With M06-2X, we obtain for Al2AsSb (P3m1) (at 0.5 GPa) a theoretical E$_{g}$^dir of 2.998 eV.

Calculations on KLi$_{2}$P (#160) with M08-HX yield a theoretical E$_{g}$^dir of 2.465 eV.

Calculations on Ba$_{2}$AuBi (#225) (on the lattice of Ba2AuSb) with vdW-DF2 yield a theoretical E$_{g}$^dir of 0.900 eV.

Calculations on MgZn$_{4}$O$_{5}$ (#166) with DFT-HSE06 yield a theoretical E$_{g}$^dir of 3.245 eV. In experiments on Zn0.8Mg0.2O (alloy, Fm-3m), the smallest direct gap is 4.73 eV (film, abstract says band gap).

With M06-SX, we obtain for GaY$_{4}$N$_{5}$ (#44) a theoretical E$_{g}$^dir of 3.171 eV.

With DFT-HSE06, we obtain for BiMoN$_{3}$ (#63) (-2% biaxial strain in the (001) plane) a theoretical E$_{g}$^dir of 1.815 eV, an E$_{strain}$ of 8.197 meV/atom and a ⟨σ$_{∥}$⟩ (tension positive) of -4.909 GPa.

With DFT-HSE06, we obtain for Al$_{2}$B$_{3}$P$_{5}$ (#44) a theoretical E$_{g}$^dir of 0.884 eV.

Calculations on HfSSe (#156) (at 1.5 GPa) with DFT (LDA) yield a theoretical E$_{g}$^dir of 0.878 eV.

Calculations on BaF$_{2}$ (#189) with TASK yield a theoretical E$_{g}$^dir of 8.835 eV. Experiment gives BaF2 (Fm-3m) a smallest direct gap of 11.0 eV (far-UV reflectance).

Calculations on Be$_{2}$STe (#122) with DFT-r2SCAN yield a theoretical E$_{g}$^dir of 2.623 eV.

With PBE0, we obtain for ScInSb$_{2}$S$_{6}$ (#160) a theoretical E$_{g}$^dir of 1.805 eV.

With PBEsol+D3(BJ), we obtain for SrCaAl2Si2O8F2 (C2) (-1.5% biaxial strain in the (010) plane) a theoretical E$_{g}$^dir of 5.369 eV.

Calculations on Zr$_{3}$S$_{4}$Se$_{2}$ (#8) with PBE0 yield a theoretical E$_{g}$^dir of 2.252 eV.

Calculations on HfTiSi$_{2}$O$_{8}$ (#21) (-2.25% uniaxial strain along [010], other dimensions held) with DD-PBE0 yield a theoretical E$_{g}$^dir of 4.801 eV.

Calculations on Ga$_{2}$Al$_{3}$P$_{3}$As$_{2}$ (#44) (at 3 GPa) with RS-DDH yield a theoretical E$_{g}$^dir of 2.182 eV.

With vdW-DF2, we obtain for GaAlAs$_{2}$ (#25) (on the lattice of GaAlP2) a theoretical E$_{g}$^dir of 1.558 eV.

Calculations on Mg$_{2}$SnSiN$_{4}$ (#121) (-3% uniaxial strain along [100]) with r²SCAN+D3(BJ) yield a theoretical E$_{g}$^dir of 2.437 eV.

Calculations on BeSnSSe (#156) with PBEsol+D3(BJ) yield a theoretical E$_{g}$^dir of 1.052 eV.

Calculations on ScInN$_{2}$ (#156) (-4.5% uniaxial strain along [1-100], other dimensions held) with r²SCANh yield a theoretical E$_{g}$^dir of 2.454 eV.

With DFT-HSE06, we obtain for Sn$_{2}$ZnO$_{3}$ (#12) (remark: doubtful) a theoretical E$_{g}$^dir of 0.409 eV.

Calculations on AgCs$_{2}$GaF$_{6}$ (#164) with DFT-HSE06 yield a theoretical E$_{g}$^dir of 5.152 eV.

Calculations on CaZnHgF$_{6}$ (#44) with DFT-PBEsol yield a theoretical E$_{g}$^dir of 2.654 eV.

Calculations on Cs$_{2}$PbZnF$_{6}$ (#225) (on the lattice of Rb2PbZnF6) with DD-r²SCANH yield a theoretical E$_{g}$^dir of 8.440 eV.

With DFT-HSE06, we obtain for NaInSe$_{2}$ (#164) (-3% biaxial strain in the (0001) plane, other dimensions held) a theoretical E$_{g}$^dir of 2.268 eV.